Computed values

Q: What does r2SCAN give for MoRh3Zn2 (space group P4/mmm)?
A: The average volume per atom is 13.7 Å^3/atom.

Q: What does HISS give for CuPbGeAs3 (space group P1)?
A: The average volume per atom is 24.1 Å^3/atom.

Task: estimate the SevenNet-0 (machine-learned potential) result for ZrNbAlC (space group P-6m2).
Answer: average volume per atom 16.1 Å^3/atom

Task: estimate the PET-OMAD-S (machine-learned potential) result for Re3N (space group P-6m2).
Answer: average volume per atom 12.1 Å^3/atom

Task: estimate the PBE0+SOC result for Zn2TiPbO6 (space group R3).
Answer: average volume per atom 11.1 Å^3/atom

Task: estimate the r2SCAN+D3(BJ) result for As5P3 (space group P3m1).
Answer: average volume per atom 23.3 Å^3/atom

Task: estimate the r2SCAN+rVV10 result for RuNiAl2 (space group Fm-3m).
Answer: average volume per atom 12.4 Å^3/atom

Q: What does MACE-MPA-0 (machine-learned potential) give for Cr3VCN (space group Imm2)?
A: The average volume per atom is 10.1 Å^3/atom.

Task: estimate the PBEsol result for Ni3In (space group P63/mmc) (biaxial ε∥ = +3%, (11-20) plane).
Answer: average volume per atom 12.9 Å^3/atom

Task: estimate the LDA result for InCu (space group P63/mmc) (under 10 GPa).
Answer: average volume per atom 16.4 Å^3/atom

Q: What does LDA give for cubic boron monoarsenide (space group F-43m)?
A: The average volume per atom is 13.3 Å^3/atom.
Experimentally, it has a volume of 13.63 Å³/atom (diffraction).

Q: What does TM give for CaAg2SiS4 (space group I222)?
A: The average volume per atom is 20.6 Å^3/atom.

Q: What does LDA give for Ga4S4TeSe (space group Imm2)?
A: The average volume per atom is 24.0 Å^3/atom.

Q: What does PET-OMAD-S (machine-learned potential) give for BaCu2S2 (space group I41/amd) (-2% biaxial strain in the (001) plane)?
A: The average volume per atom is 23.4 Å^3/atom.
Experiment gives unstrained BaCu2S2 (Pnma) a volume of 19.67 Å³/atom (diffraction).

Task: estimate the HSE06 result for Ti4Zn (space group I4/mmm) (remark: doubtful: it relaxed to a cell whose proportions differ from the given one's by over 8%).
Answer: average volume per atom 16.7 Å^3/atom

Q: What does PBEsol give for La2SeO5 (space group Aem2) (under 8 GPa)?
A: The average volume per atom is 14.8 Å^3/atom.

Q: What does SCAN+rVV10 give for Sc2Se3 (space group Immm)?
A: The average volume per atom is 24.3 Å^3/atom.

Task: estimate the r2SCAN+SOC result for Zr3C2 (space group R-3c).
Answer: average volume per atom 15.5 Å^3/atom

Task: estimate the PBEsol result for InAlPSb (space group Pmm2).
Answer: average volume per atom 26.9 Å^3/atom

Q: What does r2SCAN give for CsKPdH2 (space group R3m)?
A: The average volume per atom is 29.3 Å^3/atom.

Task: estimate the PET-OMat-S (machine-learned potential) result for TiAlC2 (space group P4/mmm).
Answer: average volume per atom 10.0 Å^3/atom

Q: What does rVV10 give for Hf2SeS (space group Imma)?
A: The average volume per atom is 19.5 Å^3/atom.

Task: estimate the vdW-DF2 result for TiS (titanium monosulphide) (space group P63/mmc).
Answer: average volume per atom 16.3 Å^3/atom
When it is measured, the volume is 15.18 Å³/atom (diffraction).

Task: estimate the rev-vdW-DF2 result for Sn3PtS7Te (space group R3m).
Answer: average volume per atom 24.9 Å^3/atom

Q: What does MACE-MPA-0 (machine-learned potential) give for In3AlAsP3 (space group Pmm2)?
A: The average volume per atom is 25.7 Å^3/atom.

Task: estimate the PBEsol result for Y2SbAs (space group P4/mmm).
Answer: average volume per atom 26.2 Å^3/atom

Q: What does rVV10 give for HfV2SSe5 (space group P3m1)?
A: The average volume per atom is 22.1 Å^3/atom.

Q: What does SevenNet-0+D3(BJ) (machine-learned potential) give for Hf2GeS4Se2 (space group Cm)?
A: The average volume per atom is 22.0 Å^3/atom.

Task: estimate the r2SCAN result for LaNi2B2C (space group I4/mmm).
Answer: average volume per atom 11.6 Å^3/atom

Q: What does HSE06 give for Na2LiO9 (space group Imm2)?
A: The average volume per atom is 12.0 Å^3/atom.

Q: What does GFN1-xTB (tight binding) give for Si7C (space group Pmm2) (uniaxially strained by +2.4% along [010])?
A: The average volume per atom is 19.0 Å^3/atom.

Task: estimate the r2SCAN result for CaAlGa3O7 (space group P1) (uniaxially strained by +1% along [010]).
Answer: average volume per atom 13.3 Å^3/atom